Computed values

Within rev-vdW-DF2, CsLiSnBr4Cl2 in C2 is found to have a calculated Eg of 1.74 eV.
Within TPSS, cubic ScZn5 in F-43m (in the unit cell of ScCu5) is found to have a calculated Eg of 0.00 eV.
Within DFT-HSE06, YTl2InCl6 in R3 is found to have a calculated Eg of 4.46 eV.
rhombohedral Ba2Bi2Br2CaSr in R3m was studied in DFT-HSE06, where its calculated Eg equals 2.32 eV.
Within DFT-HSE06, orthorhombic Pb3Pt5 in Cmmm is found to have a calculated Eg of 0.00 eV.
Within PBEsol+DMFT, orthorhombic O5RuW in Amm2 is found to have a calculated Eg of 0.00 eV.
Within DFT-HSE06, monoclinic La2MoN6W in Pm is found to have a calculated Eg of 1.35 eV.
tetragonal Ga2MgN4Pb in I-42m was studied in LAK, where its calculated Eg equals 1.11 eV.
tetragonal K3O4V in I-42m ((001) plane strained biaxially by +1%) was studied in mBJ, where its calculated Eg equals 4.82 eV.
tetragonal O6Sc2Sr3 in I4/mmm ((001) plane strained biaxially by +1.2%) was studied in DFT-PBEsol, where its calculated Eg equals 2.65 eV.
CsIrTe2 in P-3m1 was studied in DFT-HSE06, where its calculated Eg equals 1.66 eV.
Within HLE17, tetragonal Al2Se2Te in I41md (-4.5% strain along [100], no Poisson relaxation) is found to have a calculated Eg of 2.95 eV.
rhombohedral GdNaSe2 in R-3m ((0001) biaxial strain, ε∥ = -2.4%, ε⊥ = 0) was studied in PBEsol0, where its calculated Eg equals 2.67 eV.
Within DFT (LDA), rhombohedral CuO3Y in R-3c is found to have a calculated Eg of 0.00 eV.
Within DFT-HSE06, trigonal HfMnN2 in P3m1 (remark: doubtful: a missing or small moment may come from starting with too little spin, or none) is found to have a calculated Eg of 0.00 eV.
monoclinic CdO8Sn3Zn in Cm (+1% [010] uniaxial strain) was studied in PBEsol+U, where its calculated Eg equals 1.37 eV.
monoclinic LiO in C2/m (-1.2% [010] uniaxial strain) was studied in PBE0-1/3, where its calculated Eg equals 6.62 eV. As measured, unstrained LiO (P63/mmc) has an optical gap of 3.0 eV (powder, 295 K, UV/Vis diffuse reflectance).
cubic CrF6Y in Fm-3m was studied in DFT-HSE06, where its calculated Eg equals 5.76 eV.
Within r2SCAN+D3(BJ)-ATM, hexagonal O3TiZn (+2.25% strain along [0001], no Poisson relaxation) is found to have a calculated Eg of 3.46 eV. In the lab, unstrained O3TiZn (R-3) shows a band gap of 3.1 eV.
Within HSE06+D3(BJ), rhombohedral S2Ta in R-3m ([11-20], [1-100] shear strain component = +6.75%) is found to have a calculated Eg of 0.00 eV.
monoclinic Cl4CsK2Tl in P2/m was studied in DFT-PBEsol, where its calculated Eg equals 3.96 eV.
Within DFT-r2SCAN, rhombohedral AsF6Tl in R-3 ((11-20) plane strained biaxially by +1.5%) is found to have a calculated Eg of 5.51 eV.
Within DFT (LDA), trigonal Ge2S10Sn3 in P-3m1 (in the unit cell of Sn3Ge2Se10) is found to have a calculated Eg of 0.00 eV.
Within DFT-r2SCAN, Sc6InYN8 in R3m is found to have a calculated Eg of 0.61 eV.